## ordered W0.75Mo0.25Se0.5Te1.5 (space group P3m1), +2.4% uniaxial strain along [1-100]
r²SCAN+rVV10 results
calculated energy band gap: 0.27 eV

## HfMo5Ga2 (space group P-4m2)
HSE12s results
calculated energy band gap: 0.00 eV

## SrTlO6I (space group P312)
CAM-B3LYP results
calculated energy band gap: 6.20 eV

## InGaS3 (space group Cmc2_1), -3% uniaxial strain along [100], other dimensions held
r²SCAN+D3(BJ)-ATM results
calculated energy band gap: 2.43 eV
expt.: unstrained InGaS3 (P61): band gap 2.73 eV (imaging spectroscopic ellipsometry)

## LaBiO2I2 (space group P4mm)
HSE06+D3(BJ) results
calculated energy band gap: 2.47 eV

## Li2YBiTe4 (space group P2/m)
mBJ results
calculated energy band gap: 1.64 eV

## Sr4TiSnO8 (space group C2/m)
r2SCAN results
calculated energy band gap: 3.66 eV

## MgTlBiCl6 (space group P312), +1.2% biaxial strain in the (11-20) plane
N12 results
calculated energy band gap: 3.73 eV